Computed values

[PBE] WReS2Te2 (space group Pm) (remark: doubtful: it includes the strain energy of another functional's geometry): heat of formation = -0.21 eV per atom
[BLYP] ordered Sn0.375Si0.125Ge0.5 (space group P-43m, No. 215): average DOS within approximately ±0.4 eV of the Fermi level = 0.048 states/eV per atom
[LDA] LiAg2Ge (space group Fm-3m): average DOS within approximately ±0.2 eV of the Fermi level = 0.255 states/eV per atom, average Fermi velocity = 9.722 10⁵ m/s
[PBEsol+D3(BJ)] LaSO(110) (space group Cmce, No. 64), 10.7 Å thin film (remark: doubtful: it includes the strain energy of another functional's geometry): specific surface energy = 1.31 J m⁻²
[PET-OMat-S (machine-learned potential)] NiAsSe(001) (space group P213, No. 198), 5.9 Å thin film: specific surface energy = 0.44 J m⁻²
[r²SCAN] WO3 (space group P-421m), N substituting for O (next to 1 W), 4.17% N: unit-cell parameter a = 7.603 Å, unit-cell edge length c = 3.903 Å, mean nearest-neighbor distance dNN of the dopant site = 1.843 Å, volume change per atom = 0.565 %
[PBE] beta-silicon nitride: calculated direct band gap = 4.511 eV [experimental value: Si3N4 (cubic spinel, Fd-3m): band gap 4.8 eV (powder, soft X-ray absorption and emission spectroscopy)]
[LDA] FeB-type hafnium monosilicide(100), 10.2 Å thin film (remark: doubtful: it includes the strain energy of another functional's geometry): specific surface energy = 2.87 J m⁻²